Simulation summary

We ran r²SCAN on germanium (Ge) and found that its Hill-averaged shear modulus GH is 55.10 GPa, its Young's modulus E in the Hill approximation is 132.3 GPa, its single-crystal elastic constant C11 is 128.0 GPa, its single-crystal elastic constant C12 is 46.30 GPa and its single-crystal elastic constant C44 is 67.33 GPa. In experiments on Ge (Fd-3m), the shear modulus is 54.5 GPa (isotropic aggregate from single-crystal data), the Young's modulus is 128 GPa, the C11 is 128.9 GPa (single crystal, 298 K), the C12 is 48.3 GPa (single crystal, 300 K) and the C44 is 67.1 GPa (single crystal, 298 K).
We ran PET-OMat-S (machine-learned potential) on Lu₃NTe₃ (P-62m, hexagonal) and found that its Hill-averaged shear modulus GH is 15.99 GPa, its Young's modulus E in the Hill approximation is 42.78 GPa, its single-crystal elastic constant C11 is 78.40 GPa, its single-crystal elastic constant C12 is 24.28 GPa, its single-crystal elastic constant C13 is 21.12 GPa and its single-crystal elastic constant C33 is 109.3 GPa.
When AgPd6AuSn4 (P-3m1) is calculated with GGA-PBE, the Hill-averaged shear modulus GH is 21.89 GPa, the Young's modulus E in the Hill approximation is 61.80 GPa, the single-crystal elastic constant C11 is 160.0 GPa, the single-crystal elastic constant C12 is 115.4 GPa, the single-crystal elastic constant C13 is 82.97 GPa and the single-crystal elastic constant C33 is 168.4 GPa.
When zinc-blende CdTe (F-43m) is calculated with Stillinger-Weber (force field), the Hill-averaged shear modulus GH is 19.92 GPa, the Young's modulus E in the Hill approximation is 51.71 GPa, the single-crystal elastic constant C11 is 63.38 GPa, the single-crystal elastic constant C12 is 32.25 GPa, the single-crystal elastic constant C44 is 23.50 GPa and the Voigt-Reuss-Hill Poisson ratio ν_VRH is 0.298. In experiments on it, the shear modulus is 14.2 GPa, the Young's modulus is 37 GPa (zincblende), the C11 is 55.7 GPa (zincblende), the C12 is 37.4 GPa (293 K), the C44 is 19.9 GPa (cubic, single crystal) and the Poisson's ratio is 0.41 (zincblende).
We ran MACE-MPA-0 (machine-learned potential) on VO (Pm-3m) and found that its Hill-averaged shear modulus GH is 55.91 GPa, its Young's modulus E in the Hill approximation is 147.9 GPa, its single-crystal elastic constant C11 is 188.5 GPa, its single-crystal elastic constant C12 is 113.9 GPa, its single-crystal elastic constant C44 is 73.33 GPa and its Voigt-Reuss-Hill Poisson ratio ν_VRH is 0.322.
When CsHgSb (P6₃/mmc, hexagonal) is calculated with GGA-PBE, the Hill-averaged shear modulus GH is 10.90 GPa, the Young's modulus E in the Hill approximation is 27.51 GPa, the single-crystal elastic constant C11 is 48.87 GPa, the single-crystal elastic constant C12 is 22.24 GPa, the single-crystal elastic constant C13 is 6.16 GPa and the single-crystal elastic constant C33 is 24.21 GPa.
When dicobalt silicide (Co₂Si) (Fm-3m, cubic) is calculated with SevenNet-l3i5 (machine-learned potential), the Hill-averaged shear modulus GH is 70.72 GPa, the Young's modulus E in the Hill approximation is 188.7 GPa, the single-crystal elastic constant C11 is 285.5 GPa, the single-crystal elastic constant C12 is 141.4 GPa and the single-crystal elastic constant C44 is 69.86 GPa. In the lab, Co2Si (Pnma) shows a Young's modulus of 150 GPa.
We ran PET-OMat-S (machine-learned potential) on PbZnSSe (R3m, rhombohedral) and found that its Hill-averaged shear modulus GH is 13.97 GPa, its Young's modulus E in the Hill approximation is 37.48 GPa, its single-crystal elastic constant C11 is 63.85 GPa, its single-crystal elastic constant C12 is 31.13 GPa, its single-crystal elastic constant C13 is 23.20 GPa and its single-crystal elastic constant C33 is 72.28 GPa.
When Fe2GaSb (P21) is calculated with SevenNet-0 (machine-learned potential), the Hill-averaged shear modulus GH is 27.85 GPa, the Young's modulus E in the Hill approximation is 77.77 GPa, the Voigt-Reuss-Hill Poisson ratio ν_VRH is 0.396, the polycrystalline longitudinal elastic wave velocity vl is 4.325 km s⁻¹, the transverse elastic wave velocity in the polycrystal is 1.793 km s⁻¹ and the elastic-constant Debye temperature TD is 247.5 K.
We ran MACE-MPA-0 (machine-learned potential) on W2MoN3 (P-6m2) and found that its Hill-averaged shear modulus GH is 208.6 GPa, its Young's modulus E in the Hill approximation is 543.9 GPa, its single-crystal elastic constant C11 is 734.5 GPa, its single-crystal elastic constant C12 is 370.4 GPa, its single-crystal elastic constant C13 is 252.6 GPa and its single-crystal elastic constant C33 is 933.0 GPa.
When PbCNi3 (Pm-3m) (on the lattice of MgCNi3) is calculated with MACE-MPA-0 (machine-learned potential), the Hill-averaged shear modulus GH is 87.28 GPa, the Young's modulus E in the Hill approximation is 236.5 GPa, the single-crystal elastic constant C11 is 415.4 GPa, the single-crystal elastic constant C12 is 200.1 GPa, the single-crystal elastic constant C44 is 75.84 GPa and the Voigt-Reuss-Hill Poisson ratio ν_VRH is 0.355.
We ran SevenNet-l3i5 (machine-learned potential) on FeCoPtNi (Pmmm) and found that its Hill-averaged shear modulus GH is 80.35 GPa, its Young's modulus E in the Hill approximation is 212.9 GPa, its Voigt-Reuss-Hill Poisson ratio ν_VRH is 0.325, its polycrystalline longitudinal elastic wave velocity vl is 4.981 km s⁻¹, its transverse elastic wave velocity in the polycrystal is 2.537 km s⁻¹ and its elastic-constant Debye temperature TD is 367.1 K.
When ordered Ta₀.₇₅Nb₀.₂₅C (C2/m, monoclinic) is calculated with PET-OMAD-S (machine-learned potential), the Hill-averaged shear modulus GH is 152.1 GPa, the Young's modulus E in the Hill approximation is 390.3 GPa, the Voigt-Reuss-Hill Poisson ratio ν_VRH is 0.283, the polycrystalline longitudinal elastic wave velocity vl is 6.230 km s⁻¹, the transverse elastic wave velocity in the polycrystal is 3.428 km s⁻¹ and the elastic-constant Debye temperature TD is 512.0 K.
When ordered Mg₀.₅Zn₀.₅O (R-3m, rhombohedral) is calculated with rigid-ion Morse (force field), the Hill-averaged shear modulus GH is 106.7 GPa, the Young's modulus E in the Hill approximation is 267.1 GPa and the energy difference ΔE with respect to the Cm phase is -94.79 meV per atom.
When B₃AlN₂P₂ (P3m1, trigonal) is calculated with MACE-MPA-0 (machine-learned potential), the Hill-averaged shear modulus GH is 84.36 GPa, the Young's modulus E in the Hill approximation is 218.1 GPa, the single-crystal elastic constant C11 is 283.4 GPa, the single-crystal elastic constant C12 is 151.4 GPa, the single-crystal elastic constant C13 is 84.47 GPa and the single-crystal elastic constant C33 is 372.2 GPa.
When GaAl₃As₃Sb (Ima2, orthorhombic) is calculated with PET-OMat-S (machine-learned potential), the Hill-averaged shear modulus GH is 35.76 GPa, the Young's modulus E in the Hill approximation is 89.18 GPa, the highest zone-center phonon frequency of the computed cell is 354.4 1/cm, the relative energy E_rel (reference: R3m ordering) is 2.944 meV per atom, the Voigt-Reuss-Hill Poisson ratio ν_VRH is 0.247 and the Vickers hardness (empirical model) is 5.399 GPa.
We ran GGA-PBE on CaTiO3 (Pm-3m) (on the lattice of SrTiO3) and found that its Hill-averaged shear modulus GH is 92.65 GPa, its Young's modulus E in the Hill approximation is 229.2 GPa, its single-crystal elastic constant C11 is 273.6 GPa, its single-crystal elastic constant C12 is 81.16 GPa and its single-crystal elastic constant C44 is 90.36 GPa. Experimentally, unstrained CaTiO3 (perovskite, Pnma) has a shear modulus of 104 GPa.
We ran PET-OMAD-S (machine-learned potential) on TiRh2CuAl8 (Cmmm) and found that its Hill-averaged shear modulus GH is 52.82 GPa and its Young's modulus E in the Hill approximation is 136.0 GPa.
We ran PET-OMat-S (machine-learned potential) on Ni₇Si₄ (P-6m2, hexagonal) and found that its Hill-averaged shear modulus GH is 59.38 GPa, its Young's modulus E in the Hill approximation is 161.4 GPa, its single-crystal elastic constant C11 is 309.1 GPa, its single-crystal elastic constant C12 is 194.2 GPa, its single-crystal elastic constant C13 is 111.2 GPa and its single-crystal elastic constant C33 is 284.9 GPa.
When Cd5Zn3S7Se (P3m1) is calculated with PET-OMat-S (machine-learned potential), the Hill-averaged shear modulus GH is 20.61 GPa, the Young's modulus E in the Hill approximation is 54.99 GPa, the single-crystal elastic constant C11 is 79.89 GPa, the single-crystal elastic constant C12 is 42.03 GPa, the single-crystal elastic constant C13 is 37.44 GPa and the single-crystal elastic constant C33 is 105.5 GPa.
When LaCrGe₂ (Cmcm, orthorhombic) is calculated with PET-OMat-S (machine-learned potential), the Hill-averaged shear modulus GH is 21.87 GPa and the Young's modulus E in the Hill approximation is 59.91 GPa.
We ran PET-OMat-S (machine-learned potential) on FePtGeSi (P2₁, monoclinic) and found that its Hill-averaged shear modulus GH is 49.52 GPa, its Young's modulus E in the Hill approximation is 132.1 GPa, its Voigt-Reuss-Hill Poisson ratio ν_VRH is 0.334, its polycrystalline longitudinal elastic wave velocity vl is 4.341 km s⁻¹, its transverse elastic wave velocity in the polycrystal is 2.166 km s⁻¹ and its elastic-constant Debye temperature TD is 301.4 K.
We ran GGA-PBEsol on CeIrAs (P6₃/mmc, hexagonal) and found that its Hill-averaged shear modulus GH is 24.03 GPa, its Young's modulus E in the Hill approximation is 68.19 GPa, its single-crystal elastic constant C11 is 230.4 GPa, its single-crystal elastic constant C12 is 214.3 GPa, its single-crystal elastic constant C13 is 82.80 GPa and its single-crystal elastic constant C33 is 149.8 GPa.
We ran MACE-MPA-0 (machine-learned potential) on B₅NP₄ (R3m, rhombohedral) and found that its Hill-averaged shear modulus GH is 87.50 GPa, its Young's modulus E in the Hill approximation is 224.5 GPa, its single-crystal elastic constant C11 is 295.9 GPa, its single-crystal elastic constant C12 is 129.1 GPa, its single-crystal elastic constant C13 is 82.49 GPa and its single-crystal elastic constant C33 is 374.5 GPa.
We ran GGA-PBEsol on niobium phosphide (NbP) (I4₁md, tetragonal) and found that its Hill-averaged shear modulus GH is 111.6 GPa, its Young's modulus E in the Hill approximation is 283.0 GPa, its single-crystal elastic constant C11 is 345.9 GPa, its single-crystal elastic constant C12 is 168.4 GPa, its single-crystal elastic constant C13 is 136.4 GPa and its single-crystal elastic constant C33 is 275.1 GPa. Measurements on it find a C11 of 350 GPa (tetragonal non-centrosymmetric, single crystal, 77 K, ultrasound pulse-echo) and a C33 of 280 GPa (tetragonal, 1.8 K, ultrasound pulse-echo with density).
When WSeO₆ (P4/mmm, tetragonal) is calculated with PET-OMat-S (machine-learned potential), the Hill-averaged shear modulus GH is 111.6 GPa, the Young's modulus E in the Hill approximation is 266.9 GPa, the single-crystal elastic constant C11 is 452.1 GPa, the single-crystal elastic constant C12 is 10.77 GPa, the single-crystal elastic constant C13 is -10.36 GPa and the single-crystal elastic constant C33 is 432.8 GPa.
We ran SevenNet-0 (machine-learned potential) on CSi₉ (I-4, tetragonal) and found that its Hill-averaged shear modulus GH is 39.30 GPa, its Young's modulus E in the Hill approximation is 103.2 GPa, its single-crystal elastic constant C11 is 137.7 GPa, its single-crystal elastic constant C12 is 66.35 GPa, its single-crystal elastic constant C13 is 72.01 GPa and its single-crystal elastic constant C33 is 131.9 GPa.
We ran MACE-MPA-0+D3(BJ) (machine-learned potential) on Zr₃Si₃N₈ (R3, rhombohedral) and found that its Hill-averaged shear modulus GH is 70.45 GPa, its Young's modulus E in the Hill approximation is 182.0 GPa, its single-crystal elastic constant C11 is 251.4 GPa, its single-crystal elastic constant C12 is 96.79 GPa, its single-crystal elastic constant C13 is 86.42 GPa and its single-crystal elastic constant C33 is 269.6 GPa.
We ran PET-OMat-S (machine-learned potential) on HfZrTiN₃ (P3m1, trigonal) and found that its Hill-averaged shear modulus GH is 143.5 GPa, its Young's modulus E in the Hill approximation is 360.0 GPa, its single-crystal elastic constant C11 is 421.0 GPa, its single-crystal elastic constant C12 is 138.7 GPa, its single-crystal elastic constant C13 is 167.5 GPa and its single-crystal elastic constant C33 is 404.4 GPa.
We ran PET-OMat-S (machine-learned potential) on gold (Au) and found that its Hill-averaged shear modulus GH is 2.76 GPa, its Young's modulus E in the Hill approximation is 8.22 GPa, its single-crystal elastic constant C11 is 132.7 GPa, its single-crystal elastic constant C12 is 130.8 GPa and its single-crystal elastic constant C44 is 5.35 GPa. As measured, Au (Fm-3m) has a shear modulus of 28 GPa (fcc, polycrystal), a Young's modulus of 80 GPa, a C11 of 191 GPa (cubic, single crystal, 298 K, adiabatic), a C12 of 161 GPa and a C44 of 42 GPa (fcc, 298 K).
We ran PET-OMAD-S (machine-learned potential) on HfNb₃N₄ (Pm-3m, cubic) and found that its Hill-averaged shear modulus GH is 158.3 GPa, its Young's modulus E in the Hill approximation is 405.7 GPa, its single-crystal elastic constant C11 is 645.8 GPa, its single-crystal elastic constant C12 is 140.5 GPa and its single-crystal elastic constant C44 is 114.8 GPa.
We ran SevenNet-0 (machine-learned potential) on SnSi3O8 (C2) and found that its Hill-averaged shear modulus GH is 24.57 GPa, its Young's modulus E in the Hill approximation is 43.53 GPa, its Voigt-Reuss-Hill Poisson ratio ν_VRH is -0.114, its polycrystalline longitudinal elastic wave velocity vl is 4.013 km s⁻¹, its transverse elastic wave velocity in the polycrystal is 2.979 km s⁻¹ and its elastic-constant Debye temperature TD is 374.5 K.